Calculated properties

With LDA, we obtain for V3Te4 in C2/m a net magnetization of 0.3 μB/atom. With MS2, we obtain for cubic Ni3CoSi8 in Pm-3m (remark: doubtful) an electronic DOS in a window of about ±0.4 eV centered on the Fermi energy of 0.151 states/eV per atom. Calculations on orthorhombic BST50 (BaSrTi2O6) in Amm2 with PBEsol (remark: doubtful) yield a softest optical mode frequency at q = 0 (negative if unstable) of -42.45 1/cm. With r2SCAN, we obtain for tetragonal SnTiBa2O6 in P4/mmm (ε_biax = -0.8% in the (100) plane) an average volume per atom of 13 Å³/atom. Calculations on rhombohedral potassium niobate (external pressure of 2 GPa) with PBEsol yield a K0 of 150 GPa. In experiments on KNbO3 (Amm2), the bulk modulus is 142 GPa (high-pressure X-ray diffraction). Calculations on rhombohedral GaAl2InS6 in R3 (ε_biax = +1.2% in the (11-20) plane) with LDA yield an average electron effective mass of 0.15 m0. With PBEsol, we obtain for hexagonal hafnium diboride (external pressure of 12 GPa) an electronic DOS in a window of about ±0.2 eV centered on the Fermi energy of 0.095 states/eV per atom, a direction-averaged ωp of 4.880 eV, an intraband plasma frequency ωp (E ∥ ab) of 4.973 eV, an ωp ∥ c of 4.689 eV, a (ρλ)_avg over directions of 20.98 10⁻¹⁶ Ω m² and a ρ0λ within the basal plane of 20.22 10⁻¹⁶ Ω m². Calculations on hexagonal ordered W0.5Mo0.5Te2 in P-6m2 with rVV10 yield a softest optical mode frequency at q = 0 (negative if unstable) of 21.99 1/cm. With mBJ, we obtain for La2ScAlO6 in P4/mmm (remark: doubtful) a directionally averaged hole effective mass (harmonic mean) of 0.869 m0. With r2SCAN, we obtain for monoclinic Pb4MgS3Se2 in Cm (sheared by +3% between the [001] and [010] axes) an average distance from each atom to its closest neighbor of 2.776 Å, a smallest first-neighbour distance of sulfur of 2.627 Å and a maximum first-shell S–neighbour separation r_max of 3.200 Å. With HSE06, we obtain for NiAs-type CrTe in P63/mmc a net magnetization of 2.0 μB/atom. As measured, it has a saturation moment per atom of 1.2 μB (hexagonal pyrrhotite structure, 0 K). Calculations on rhombohedral Hf2ZnMgO6 in R3 with HSE03 yield a calculated minimum direct energy gap of 5.854 eV. Calculations on monoclinic SnAl4O8 in C2/m (ε_biax = +0.75% in the (001) plane) with PBEsol yield a lattice parameter a of 11.76 Å, a b lattice parameter of 3.031 Å, a cell length c of 9.357 Å, a density ρ of 4.220 g/cc, an average distance from each atom to its closest neighbor of 1.831 Å and a smallest first-neighbour distance of aluminum of 1.770 Å. With PBE, we obtain for cubic barium hexaboride (BaB6) in Pm-3m (ε_biax = -3.6% in the (110) plane) an average volume per atom of 10 Å³/atom. Experimentally, unstrained BaB6 (Pm-3m) has a volume of 11.11 Å³/atom (diffraction). With rigid-ion Morse (force field), we obtain for akimotoite (magnesium metasilicate) in R-3 (uniaxial [0001] strain of -1%) (remark: without LO-TO splitting) a highest Γ-point phonon frequency of 927 1/cm. As measured, unstrained MgSiO3 (R-3) has a highest zone-centre phonon of 802 cm⁻¹ (powder, 293 K, Raman spectroscopy). Calculations on tetragonal Zn2Co3Fe3C2 in P4mm (ε_biax = +2% in the (001) plane) with PBEsol yield a lattice parameter a of 3.780 Å, a cell length c of 7.348 Å, a density ρ of 7.892 g/cc, an average distance from each atom to its closest neighbor of 2.011 Å, a smallest first-neighbour distance of carbon of 1.826 Å and a maximum first-shell C–neighbour separation r_max of 1.890 Å. Calculations on PbGeSi2O8 in C2/m with r2SCAN yield an average volume per atom of 10 Å³/atom. With PBEsol, we obtain for tetragonal Ni6CoMn in P4/mmm (ε_biax = +1.6% in the (001) plane) an average volume per atom of 11 Å³/atom. With HSE06, we obtain for tetragonal ordered AlP0.5As0.5 in P-4m2 a calculated energy gap of 2.1 eV. Calculations on monoclinic NbWTaAsP2 in Cm with MACE-MPA-0 (machine-learned potential) yield a softest optical mode frequency at q = 0 (negative if unstable) of 78.51 1/cm. With SevenNet-0 (machine-learned potential), we obtain for monoclinic Ni2Pt2SiGe3 in Pm an arithmetic mean of the Voigt and Reuss shear moduli of 21.62 GPa, a Hill-averaged Young's modulus of 61.43 GPa, a VRH Poisson's ratio of 0.421, an isotropic aggregate VP of 3.877 km/s, a transverse wave speed cT in a polycrystalline solid of 1.435 km/s and a Debye temperature ΘD from the average sound velocity of 197.1 K. Calculations on trigonal Ir2CoSi6 in P-3m1 with PET-OMat-S (machine-learned potential) yield an enthalpy of formation of -0.5 eV atom⁻¹. Calculations on 6H-zinc selenide in P6_3mc (uniaxial [1-100] strain of +3%) with HSE06+D3(BJ) yield a calculated minimum direct energy gap of 2.402 eV. As measured, unstrained ZnSe (zincblende, F-43m) has a band gap of 2.67 eV. With PBEsol, we obtain for spinel Rh2CdO4 an average electron effective mass of 0.50 m0. Calculations on Na14MnCoO9 in P3 with PBE+U yield a lattice parameter a of 6.697 Å and a cell length c of 9.409 Å. Calculations on tetragonal sodium iron arsenide (NaFeAs) in P4/nmm with PW91 yield an electronic DOS in a window of about ±0.2 eV centered on the Fermi energy of 0.640 states/eV per atom and a largest local spin magnetic moment μ_spin of 1.749 Bohr magnetons. In the lab, it shows an ordered moment of 0.28 μB (powder, for Fe, 23Na NMR lineshape at low temperature). Calculations on monoclinic ordered Sn0.5Si0.5O2 in C2 (ε_biax = -1.5% in the (100) plane) with HSE06@PBE yield a calculated minimum direct energy gap of 4.695 eV. With CHGNet 0.3.0 (machine-learned potential), we obtain for ZrTiO4 in I-4m2 (-1.5% uniaxial strain along [001]) an average volume per atom of 13 Å³/atom. Calculations on rhombohedral Ga3Al4N5As2 in R3m with PBEsol yield an electronic DOS in a window of about ±0.4 eV centered on the Fermi energy of 0.155 states/eV per atom. With PBE+D3, we obtain for hexagonal cadmium selenide a calculated energy gap of 0.6 eV. In experiments on it, the band gap is 1.74 eV (hexagonal). Calculations on trigonal V3MgLi2O8 in P31c with r2SCAN yield a largest local spin magnetic moment μ_spin of 1.000 Bohr magnetons. Calculations on trigonal diniobium carbide (Nb2C) in P-3m1 (ε_biax = -0.5% in the (0001) plane) with WC yield a calculated energy gap of 0.0 eV. In the lab, unstrained NbC0.5 (alloy, orthorhombic) shows a band gap of 0 eV (a metal, no gap).